| Compound | Symmetry | System | Functional | Calculated band gap [eV] | experiment |
|---|---|---|---|---|---|
| LaZnGaAl2 | Imm2 | - | DFT (PBEsol) | 0.00 | - |
| orthorhombic OsB2 | Pmmn | at 6 GPa | HSE06 hybrid DFT | 0.00 | OsB2 (orthorhombic, Pmmn) at ambient pressure: band gap = 0 eV (metallic, no gap) |
| rhombohedral ordered Mg₀.₇₅Zn₀.₂₅O | R3̄m | uniaxially strained by +1.6% along [11̄00], zero transverse strain | HSE06 hybrid DFT | 5.04 | - |
| hexagonal Al₃NP₂ | P6₃mc | - | rMGGAC | 1.05 | - |
| SrRuSi3 | I4mm | - | PBEsol+DMFT | 0.00 | - |
| rhombohedral scandium indium aluminum nitride ScInAl₂N₄ | R3̄m | ε_biax = -3.6% in the (0001) plane, all other strains zero | B3LYP | 2.91 | - |
| tetragonal WFe₂Ni intermetallic | P4/mmm | at a pressure of 7.5 GPa | DFT (PBEsol) | 0.00 | - |
| monoclinic silver bismuthate | C2/m | - | PBEsol+D3(BJ) | 0.00 | AgBiO3 (R-3): band gap = 0.87 eV (powder, UV-vis spectra) |
| tetragonal MoAuAl intermetallic | I4mm | lattice parameters set to NbAuAl values | HSE12s | 0.00 | - |
| tetragonal CaCo₂SiGa | I4mm | lattice parameters set to CaCo₂SiSb values | HSE06 hybrid DFT | 0.00 | - |
| Pb2Sn2SeS2Te | Pmmm | - | HSE06 hybrid DFT | 0.00 | - |
| monoclinic magnesium tetraphosphide | P2₁/c | at a pressure of 5 GPa | WC | 0.26 | - |
| rhombohedral HgZn₄STe₄ | R3m | - | HSEsol | 0.66 | - |
| trigonal GaAl₂PAs₂ | P3m1 | - | ωB97X | 6.36 | - |
| monoclinic Cu₂B₂S₃Se | C2 | ε_biax = +2% in the (001) plane, all other strains zero | HSE06 hybrid DFT | 2.67 | - |
| RhSn2 | I4/mcm | - | HSE06 hybrid DFT | 0.00 | band gap = 0 eV (C16, a metal, no gap) |
| orthorhombic cesium silver arsenide Cs₂AgAs | Cmcm | +1.5% (001) biaxial strain | HISS+SOC | 1.81 | - |
| cubic CaAg₂In intermetallic | Fm3̄m | at a pressure of 6 GPa | DFT-LDA | 0.00 | - |
| CdCuSb2 | Amm2 | on the lattice of AuCuSb2 | DFT-LDA | 0.00 | - |
| LaYV2O8 | I-4 | -2% biaxial strain in the (100) plane | HISS | 5.07 | - |
| trigonal Cs₃ClI₂ | P3̄m1 | - | r2SCAN meta-GGA | 4.47 | - |
| cubic manganese cobalt germanide MnCo₂Ge | Fm3̄m | - | HSE06 hybrid DFT | 0.00 | band gap = 0 eV (L21 Heusler, metallic, no gap) |
| TlPS3 | Immm | on the lattice of CsPS3 | r2SCAN meta-GGA | 2.15 | - |
| tetragonal cesium sodium lithium selenide Cs₂NaLiSe₂ | P4̄m2 | - | mBJ | 3.79 | - |